B1 N1 (F4̄3m) | LDA | hole mass (harmonic mean over directions) 0.524 m_e
As1 Cu2 (P4/nmm) | GGA-PBEsol | volume 13.7 Å³/atom; vs experiment: volume = 14.21 Å³/atom (diffraction)